Computed values

1. Mo2CrPdN (space group #123): HSE12s (remark: doubtful) theoretical band-gap energy 0.00 eV
2. RbNa2Au3BiAs (space group #160): HSE06 hybrid DFT theoretical band-gap energy 0.78 eV
3. La4PdO7 (space group #12), [001] axis strained uniaxially by +1%: HSE06 hybrid DFT theoretical band-gap energy 2.21 eV
4. CsTlTaCl6 (space group #156), +3% (0001) biaxial strain, out-of-plane dimension fixed: DFT-LDA theoretical band-gap energy 0.00 eV
5. FePt2Zn (space group #123), -1.2% biaxial strain parallel to (001): SOGGA theoretical band-gap energy 0.00 eV
6. Hf2TiIrO8 (space group #12), -3% biaxial strain parallel to (001): r2SCAN meta-GGA theoretical band-gap energy 0.00 eV
7. CSe2 (space group Cmce), at 4 GPa: GW (G0W0@HSE06) theoretical band-gap energy 2.50 eV
8. MgAl2GeN4 (space group #121): DFT (PBEsol) theoretical band-gap energy 3.25 eV
9. C20H16Br4InS8Se8 (space group P-1), at 2 GPa: sX-LDA theoretical band-gap energy 0.00 eV
10. Nb3MoC4 (space group I4/mmm), on the lattice of Zr3MoC4: r2SCAN meta-GGA theoretical band-gap energy 0.00 eV
11. In3Al2N2P3 (space group #160), -3% (0001) biaxial strain, out-of-plane dimension fixed: HSE06 hybrid DFT theoretical band-gap energy 0.00 eV
12. KTmS2 (space group #166): LDA (VWN) theoretical band-gap energy 0.00 eV
13. Cu4BeZnGe2Se6Te2 (space group #6): r2SCAN meta-GGA theoretical band-gap energy 0.00 eV
14. FeSi-type RuSi (space group #198), [110] axis strained uniaxially by +1.6%: N12-SX theoretical band-gap energy 0.83 eV; vs lab value: unstrained RuSi (P213): band gap = 0.31 eV (activated resistivity)
15. MgPb3S2SeTe (space group #107), [110] axis strained uniaxially by -0.8%: HSE06 hybrid DFT theoretical band-gap energy 1.23 eV
16. cubic CaSiO3 perovskite (space group #221): PBEsol+D3 theoretical band-gap energy 3.84 eV
17. HfVSeTe3 (space group #6): r2SCAN+SOC theoretical band-gap energy 0.00 eV
18. VMo2TaSe8 (space group P3m1), +0.75% uniaxial strain along [11-20]: DFT-LDA theoretical band-gap energy 0.00 eV
19. CuPt-ordered In2AsSb (space group R3m): MS1 theoretical band-gap energy 0.00 eV; vs lab value: InAs0.50Sb0.50 (alloy, zinc blende, F-43m): band gap = 0.11 eV (film, 5 K, magneto-infrared transmission)
20. HfWSi2C4 (space group P3m1), P3m1 order with 20% unlike pairs: WC theoretical band-gap energy 0.00 eV
21. TlFeCl6 (space group R-3), spins 120° spiral: HSE06 hybrid DFT theoretical band-gap energy 2.14 eV
22. Nb8Ti (space group #139), -3.6% (100) biaxial strain, out-of-plane dimension fixed: r2SCAN meta-GGA theoretical band-gap energy 0.00 eV
23. InAl4P2As3 (space group #44): r2SCAN meta-GGA theoretical band-gap energy 1.33 eV
24. TiTaCo (space group #69), +4.5% (010) biaxial strain, out-of-plane dimension fixed: rMS-RPBEl theoretical band-gap energy 0.00 eV